* Zr2PdSi2 (space group Immm, #71): DFT (r2SCAN) volume 17.0 Å³/atom
* potassium dithiomolybdate (space group C2/c, #15): DFT (r2SCAN) lowest optical phonon at the zone centre (negative if imaginary) 42.49 cm⁻¹
* ThO2 (space group Fm-3m), -0.75% uniaxial strain along [111]: DFT (PBEsol) (remark: without LO-TO splitting) top optical phonon 454 cm-1; vs experiment: unstrained ThO2 (Fm-3m): highest zone-centre phonon 465.7 cm⁻¹ (Raman)
* CaO4Br2 (space group Ccce): MACE-MPA-0+D3(BJ) (machine-learned potential) volume 17.1 Å³/atom